Computed values

DFT-r2SCAN predicts that A15 Nb3Sb (uniaxial strain ε = -1.2% along [001]) (remark: doubtful) has a density of states within about 0.2 eV of the Fermi level of 0.429 states/eV per atom.
DFT-PBEsol predicts that GaAs (remark: without LO-TO splitting) has a top optical phonon of 264 cm⁻¹. In experiments on it, the highest zone-centre phonon is 267.5 cm⁻¹ (zone-centre TO phonon).